Calculated properties

| Crystal | Space group | Method | V/N [Å3/atom] | experimental value |
|---|---|---|---|---|
| trigonal cadmium metaarsenate (CdAs2O6) | #162 | r²SCAN-L | 11.3 | volume = 10.91 Å³/atom (293 K, diffraction) |